trigonal TiNbAlC in #164 by r²SCAN → electronic density of states near the Fermi level (within about 0.4 eV) 0.324 states/eV per atom
orthorhombic Pt10In2AsP in #47, neutral arsenic-on-indium antisite defect, simulation box of 28 atoms by DFT-LDA → average outward displacement of the defect's nearest neighbors -0.013 angstrom, maximum host-atom displacement Δr_max 0.035 angstrom
zinc-blende Si0.5Ge0.5(110) surface, H-passivated thin film, t = 13.8 Å by HSE06@PBE → electron affinity χ 3.28 eV
cubic BAs in #216 by AM05 → theoretical minimum direct band gap 3.205 eV; vs experiment: smallest direct gap 4.12 eV (zinc blende, 300 K, spectroscopic ellipsometry)
NiCu2 in Fm-3m, Mn substituting for Ni, 1 in 8 by GGA-PBE (remark: doubtful: it includes the strain energy of another functional's geometry) → ΔE_sub 0.33 eV
marcasite-type RuAs2 in Pnnm, neutral N interstitial, 24-atom cell by rSCAN → total magnetic moment per cell 1 μ_B, largest local spin magnetic moment μ_spin 0.297 μ_B
tetragonal Hf2GaSb3 in #115, neutral antimony-on-hafnium antisite defect, simulation box of 24 atoms by r²SCAN → electronic density of states near the Fermi level (within about 0.4 eV) 0.378 states/eV per atom
tetragonal Rh2Ni3Al10 in #123 by r2SCAN+rVV10 → electronic density of states near the Fermi level (within about 0.4 eV) 0.395 states/eV per atom
cubic Cd8Te6SeS in #216 by LAK → average volume per atom 35.1 Å³ per atom
B2 IrAl(110) surface in #221, 4.2 Å thin film by r²SCAN → electronic density of states near the Fermi level (within about 0.2 eV) 0.659 states/eV per atom
zinc-blende CdSe by MACE-MPA-0 (machine-learned potential) → maximum zone-centre phonon frequency ω_max of the modelled cell 157.0 cm⁻¹
hexagonal ordered W0.25Mo0.75N in #187, oxygen at the nitrogen position (next to 6 Mo), substitution level 1/16 by DFT-LDA → ΔE_sub -0.43 eV
hexagonal MnCoGe2 in #191 by MACE-MPA-0 (machine-learned potential) → heat of formation -0.20 eV atom⁻¹
monoclinic ordered W0.5Mo0.5Se2 in #12, ultrathin sheet, number of layers: 1 by DFT-LDA → electron affinity χ 3.98 eV
orthorhombic FeCoAs2(010) surface in #31, 15.6 Å thin film by GGA-PBEsol (remark: doubtful) → average nearest-neighbor distance 2.305 angstrom, separation of the film's two opposite outermost atomic planes 15.02 angstrom, closest atom–atom distance 2.286 angstrom
Ga4Se3Te3 in Cm by r2SCAN+D3(BJ) → theoretical energy gap 0.00 eV
tetragonal Ti4AlSi3 in #139 by GGA-PBEsol → heat of formation -0.57 eV atom⁻¹
orthorhombic Ta2O5(010) surface in #65, 6.5 Å thin film by CHGNet 0.3.0 (machine-learned potential) → surface energy γ 0.50 J/m²
Si7Ge in R3, Ga substituting for Ge, 1 in 4 by r²SCAN → electronic density of states near the Fermi level (within about 0.4 eV) 0.106 states/eV per atom
orthorhombic In2AlP2Sb(100) surface in #44, 6.3 Å thin film by GGA-PBEsol → average nearest-neighbor distance 2.507 angstrom, separation of the film's two opposite outermost atomic planes 5.078 angstrom, closest atom–atom distance 2.356 angstrom
ordered Sc0.5In0.5N, (110)-cut slab, film thickness ~9 Å, {100}-oriented with respect to the parent cubic axes by GGA-PBE → IP 3.80 eV
cubic ordered Zn0.25Hg0.75Te in #215 by PBEsol+D3(BJ)-ATM → average volume per atom 31.7 Å³ per atom
Sc2SeTe2, neutral Te vacancy in a sheet, 35-atom cell, from the pure elements by GGA-PBE (remark: doubtful) → ΔEf 2.25 eV
monoclinic Sc4YN5(100) surface in #12, 18.8 Å thin film by HSE → IP 4.28 eV